Benchmark for DyCuS2 (Pnma)

Volume
- calculated, DFT-r2SCAN: 20.61 Å³/atom
- calculated, r²SCANh: 20.66 Å³/atom
- measured: 20.95 Å³/atom (diffraction)